Computed values

Calculations on CoPt3Al12 (P4/mmm, #123) (-1.5% biaxial strain in the (001) plane) with PBEsol yield an electronic DOS in a window of about ±0.4 eV centered on the Fermi energy of 0.404 states/eV per atom and an average in-plane stress (tensile positive) of -4.444 GPa.

With MACE-MPA-0+D3(BJ) (machine-learned potential), we obtain for C18H10Cl2O2S2 (P-1, #2) a ΔHf of -0.2 eV atom⁻¹.

Calculations on CoNi4Al5 (P3m1) with SevenNet-0 (machine-learned potential) yield a V/N of 13 Å³ per atom.

With HSE06, we obtain for Be3HgSe4 (P-43m, #215) a theoretical direct gap Eg,dir of 2.646 eV, a mh* (harmonic average over directions) of 0.373 m0, a Hill shear modulus of 36.63 GPa, an E_Hill of 93.91 GPa, a second-order elastic constant C11 of 108.8 GPa and a second-order elastic constant C12 of 53.25 GPa.

Calculations on Rb2ZnHgF6 (Fm-3m, #225) with rMS-RPBEl yield a V/N of 17 Å³ per atom.

Calculations on InB6As7 (R3, #146) with PBEsol+D3 yield a mh* (harmonic average over directions) of 0.242 m0.

Calculations on C14H9I (Pnma, #62) (at 3 GPa) with r2SCAN+D3(BJ) yield a lowest optical phonon frequency at Γ (imaginary shown as negative) of 23.27 cm⁻¹.

With SG4, we obtain for AgAuGa2Se4 (I-4) (+2.25% uniaxial strain along [100]) a theoretical band gap of 0.0 eV.

Calculations on Ca2LiGa3Al4 (P-4m2, #115) (on the lattice of Ca2CuGa3Al4) with r2SCAN yield a second-order elastic constant C33 of 146.2 GPa, a second-order elastic constant C44 of 49.72 GPa, a Poisson's ratio (Voigt–Reuss–Hill average) of 0.224, a vL (polycrystal) of 6.084 km/s, a transverse wave speed cT in a polycrystalline solid of 3.629 km/s and an elastic-constant Debye temperature TD of 446.6 K.

Calculations on Ta5NbSi4 (P4/m) with r2SCAN yield a cell parameter a of 6.691 angstrom, a unit-cell parameter c of 3.506 angstrom, a ρ of 11.74 g/cm³ and an avg. NN distance rNN of 2.532 angstrom.

With HSE06, we obtain for BaMoWO6 (P-31c, #163) a magnetic moment per atom of 0.2 μB per atom.

Calculations on NaBaLaBr6 (P3, #143) with AM05 yield a V/N of 31 Å³ per atom.

With GW (G₀W₀@HSE06), we obtain for CsK2Ag3C6 (C2/m) (on the lattice of RbK2Ag3C6) a theoretical direct gap Eg,dir of 4.845 eV.

Calculations on Ba2NiF6 (P-3m1, #164) with HSE06 yield a cell parameter a of 5.778 angstrom, a unit-cell parameter c of 4.520 angstrom, a ρ of 5.684 g/cm³ and an avg. NN distance rNN of 2.180 angstrom.

With HSE06, we obtain for 36H-SiC (P3m1, #156) (+3% uniaxial strain along [0001]) a V/N of 11 Å³ per atom. Experiment gives unstrained SiC (P3m1) a volume of 10.33 Å³/atom (diffraction).

With PBEsol, we obtain for Hf3ZrO8 (R-3m, #166) (at 15 GPa) a mh* (harmonic average over directions) of 0.699 m0.

Calculations on In3AlN4 (Cm) with PBEsol yield a mh* (harmonic average over directions) of 0.175 m0.

With PBEsol, we obtain for KU2Te6 (Immm, #71) a first-shell K bond distance (max.) of 3.565 angstrom.

Calculations on TiNbMo5 (Fmm2, #42) with MACE-MPA-0 (machine-learned potential) yield a V/N of 16 Å³ per atom.

With r2SCAN, we obtain for In2GaAlSb4 (Amm2, #38) a V/N of 32 Å³ per atom.

Calculations on Pt4Si (P4/nmm, #129) with PBEsol yield a cell parameter a of 3.932 angstrom, a unit-cell parameter c of 9.783 angstrom, a ρ of 17.75 g/cm³ and an avg. NN distance rNN of 2.491 angstrom.

Calculations on TaV3Co4Ge4 (Pm, #6) with r2SCAN yield a ρ of 9.229 g/cm³, an avg. NN distance rNN of 2.385 angstrom, a cell parameter a of 6.095 angstrom, a b of 3.652 angstrom, a unit-cell parameter c of 6.952 angstrom and a lattice angle β of the conventional cell of 90.25 °.

Calculations on Rh3Zn (Imm2) (-1.5% biaxial strain in the (100) plane) with v2-sregTM yield a theoretical band gap of 0.0 eV.

Calculations on Ni8AgAu (P2/m, #10) with r2SCAN yield a V/N of 12 Å³ per atom.